First-principles data

copper antimony disulphide in R3m by r2SCAN => volume 21.9 Å³/atom; vs experiment: CuSbS2 (Pnma): volume = 20.70 Å³/atom (diffraction)
ZrGe₂SiO₈ in P3 by rigid-ion Morse (force field) => volume 21.9 Å³/atom
InNa₇O₄ in P2/m by PBE => volume 21.9 Å³/atom
AgGaSeTe in P4/mmm by PET-OMAD-S (machine-learned potential) => volume 22.0 Å³/atom
MgZnO₂ in Cm by PBEsol => volume 11.9 Å³/atom
BiAlO₃ in R3m by PBE => volume 11.5 Å³/atom
Hf₂Ni₂GeSi in Pmn2₁ by LDA => volume 14.2 Å³/atom
PdCoOSe in R3m, +1.5% [0001] uniaxial strain by CHGNet 0.3.0 (machine-learned potential) => volume 14.9 Å³/atom
GeSi₂O₆ in C2 by rigid-ion Morse (force field) => volume 13.7 Å³/atom
wurtzite aluminium antimonide, +2% biaxial strain parallel to (101̄0) by PBE => volume 31.1 Å³/atom; vs experiment: unstrained AlSb (F-43m): volume = 28.86 Å³/atom (diffraction)
Na₃AsSe₃ in P2₁3, -2.4% biaxial strain parallel to (001) by PET-MAD-S 1.6 (machine-learned potential) => volume 24.5 Å³/atom
SiO2 in P6222, +1% uniaxial strain along [1-100] by AM05 => volume 14.0 Å³/atom; vs experiment: unstrained SiO2 (P6222): volume = 13.23 Å³/atom (diffraction)